First-principles data

Rb2ZrSe3 (rubidium zirconium selenide) [C2/c, monoclinic] / HSEsol / theoretical bandgap: 2.07 eV
CsHg4As3 (cesium mercury arsenide) [P4/mmm, tetragonal] / r2SCAN meta-GGA / theoretical bandgap: 0.00 eV
Li2MnSiO4 (lithium manganese silicate) [P21, monoclinic] / r2SCAN+U / theoretical bandgap: 3.74 eV
MgZn2Be2Se5 [C2] / DD-r2SCANH with spin-orbit coupling / theoretical bandgap: 4.02 eV
CsAlTiO4 [F-43m] / HSE06 hybrid DFT / theoretical bandgap: 6.08 eV
Tl2MgHfS4 (thallium magnesium hafnium sulfide) [C2/c, monoclinic] / HSE06 hybrid DFT / theoretical bandgap: 1.23 eV
CaZnC2O6 [R32, rhombohedral] / HSE06 hybrid DFT / theoretical bandgap: 5.88 eV
Ba2PbI6 [P-62m] / HSE06 hybrid DFT / theoretical bandgap: 3.07 eV
NaCrTe2 [P-3m1] / HSE06 hybrid DFT / theoretical bandgap: 0.83 eV
K4Te2(CO3) [P-3m1] / r2SCAN meta-GGA / theoretical bandgap: 1.43 eV
Na4P2S7 [C2, monoclinic] / HSE06 hybrid DFT / theoretical bandgap: 3.81 eV
alpha-Hg3S2Cl2 [I213, cubic] / G0W0 with spin-orbit coupling / theoretical bandgap: 3.58 eV; vs expt.: band gap = 2.56 eV (indirect)
LiCaLaF6 (lithium calcium lanthanum fluoride) [P3, trigonal] / HSE06 hybrid DFT / theoretical bandgap: 9.92 eV
Dy2SeS2 [Immm] / HSE06 hybrid DFT (remark: 4f levels left out) / theoretical bandgap: 2.59 eV
elpasolite Rb2NaYF6 [Fm-3m] / HSE06 hybrid DFT / theoretical bandgap: 8.70 eV
Sr2BN5 [P2/m, monoclinic] / HSE06 hybrid DFT / theoretical bandgap: 1.79 eV
LaCdAlS4 (lanthanum cadmium aluminum sulfide) [I-4, tetragonal] / HSEsol / theoretical bandgap: 2.36 eV
LuPt2Cd intermetallic [I4/mmm, tetragonal] / r2SCAN meta-GGA / theoretical bandgap: 0.00 eV
RbKO (rubidium potassium oxide) [Pnma, orthorhombic] / HSE06 hybrid DFT / theoretical bandgap: 3.75 eV
ordered CsSn0.5Ge0.5I3 [I4/m, tetragonal] / HSE06 hybrid DFT / theoretical bandgap: 0.72 eV; vs expt.: CsSn0.5Ge0.5I3 (alloy, R3m): band gap = 1.5 eV (film, optical absorption)
AlCuSi2As4 [I-4, tetragonal] / HSEsol / theoretical bandgap: 1.34 eV
ordered KMoBr2.5Cl1.5 [C2, monoclinic] / rev-vdW-DF2 / theoretical bandgap: 0.78 eV
CoMnS2 [Pna21] / r2SCAN+rVV10 / theoretical bandgap: 0.53 eV
Ag2BaGeS4 [I-42m, tetragonal] / an optimally tuned hybrid with spin-orbit coupling / theoretical bandgap: 2.09 eV; vs expt.: band gap = 2.02 eV (tetragonal)